Benchmark for cubic perovskite LiSrH3

### Lattice constant a
| source | value | notes |
|---|---|---|
| PBEsol | 3.755 Å | calculated |
| lab | 3.833 Å | inverse cubic perovskite, 298 K, XRD |
| lab | 3.836 Å | 293 K, X-ray powder diffraction |

### Density
| source | value | notes |
|---|---|---|
| r²SCAN | 2.96 g/cm³ | calculated |
| r2SCAN+rVV10 | 3 g/cm³ | calculated |
| PBEsol | 3.062 g/cm³ | calculated |
| PBE | 2.95 g/cm³ | calculated |
| lab | 2.877 g/cm³ | perovskite, X-ray powder diffraction |